First-principles data

When silicon carbide (R3m) is calculated with PBEsol, the calculated direct band gap is 1.839 eV. Experimentally, SiC (3C, F-43m) has a smallest direct gap of 6.0 eV (298 K).
We ran LDA on an atomically thin sheet of BiSbSe3 (R3m) (1 layer) and found that its calculated direct band gap is 1.025 eV.
We ran r2SCAN on BaZnF4 (Cmc21) and found that its calculated direct band gap is 5.448 eV.
When the (101) beta-Zn2BaAs2 surface (11.7 Å film) is calculated with PBE, the calculated direct band gap is 0.718 eV.
We ran PBE0@PBE on the (100) surface of MgZnO2 (Pmn21) (9.9 Å film) and found that its calculated direct band gap is 4.576 eV. In the lab, MgZnO2 (alloy, P63mc) shows a band gap of 4.5 eV (film).
When a (110) thin film of indium antimonide (about 12 Å thick, with As for the outermost Sb) is calculated with PBE+D3(BJ), the calculated direct band gap is 0.550 eV.
When the (001) surface of SnGeO4 (P-421m) (12.2 Å film) is calculated with HSE06, the calculated direct band gap is 1.703 eV.
We ran PBEsol on a (10-10) thin film of zinc selenide (about 10 Å thick, with Te for the outermost Se) and found that its calculated direct band gap is 1.100 eV.
When a (001)-oriented surface of reidite (zirconium silicate) (I4_1/a) (7.8 Å film) is calculated with PBE, the calculated direct band gap is 4.150 eV.
When In2SeS (Cm) is calculated with r2SCAN+rVV10, the calculated direct band gap is 1.030 eV.
When the (11-20) Al5P3N2 surface (R3m) (7.2 Å film) is calculated with HSE06, the calculated direct band gap is 2.455 eV.
We ran PBE on the (100) surface of Si5C (I-4m2) (5.4 Å film, hydrogen-capped) and found that its calculated direct band gap is 0.360 eV.
We ran GLLB-SC on MgHg2S2Se (I-4m2) and found that its calculated direct band gap is 1.026 eV.
We ran HSE06+D3(BJ) on the (010) Zn2CdSSe2 surface (Cm) (6.1 Å film) and found that its calculated direct band gap is 2.834 eV.
When the (11-20) ordered InAs0.5P0.5 surface (P3m1) (8.4 Å film) is calculated with r2SCAN, the calculated direct band gap is 1.625 eV.
We ran PBEsol on the (11-20) ordered Sr0.5Ca0.5O surface (P-6m2) (8.5 Å film) and found that its calculated direct band gap is 1.070 eV.
When the (11-20) IGZO surface (R3m) (6.6 Å film) is calculated with revPBE+D3(BJ), the calculated direct band gap is 1.829 eV. In experiments on bulk InGaZnO4 (R-3m), the band gap is 3.27 eV (powder, optical gap).
When the (110) Ag3KSe2 surface (C2/m) (12.7 Å film) is calculated with SCAN, the calculated direct band gap is 1.874 eV.
When the (11-20) ScLiS2 surface (R-3m) (5.5 Å film) is calculated with PBEsol, the calculated direct band gap is 1.005 eV.
We ran HSE06@PBE on an atomically thin sheet of Sn3PbO4 (Pmm2) (2 layers) and found that its calculated direct band gap is 2.547 eV.
We ran PBE on the (11-20) PtRb2C2 surface (P-3m1) (8.2 Å film) and found that its calculated direct band gap is 0.590 eV.
When the (10-10) PbSn2S3 surface (P-3m1) (10.8 Å film) is calculated with PBEsol, the calculated direct band gap is 0.418 eV.
We ran HSE06@PBE on an atomically thin sheet of SnGeSb4Te8 (Cm) (1 layer) and found that its calculated direct band gap is 0.633 eV.
When gallium(II) sulfide (R-3m) is calculated with HSE06@PBE, the calculated direct band gap is 2.349 eV. Measurements on GaS (3-layer polytype, R-3m) find a band gap of 2.55 eV (film, room-temperature photoluminescence).